Simulation summary

Calculations on C54 titanium disilicide with r2SCAN+rVV10 yield a bulk modulus B of 152 GPa. Experimentally, TiSi2 (Fddd) has a bulk modulus of 148.9 GPa (single crystal, Hill average of Nakamura's measured elastic constants).
With B3LYP, we obtain for rock-salt PbTe (Fm-3m) a bulk modulus B of 36 GPa. Experimentally, PbTe (Fm-3m) has a bulk modulus of 45.6 GPa (rock salt, 0 K, ultrasonic wave velocity in single crystal).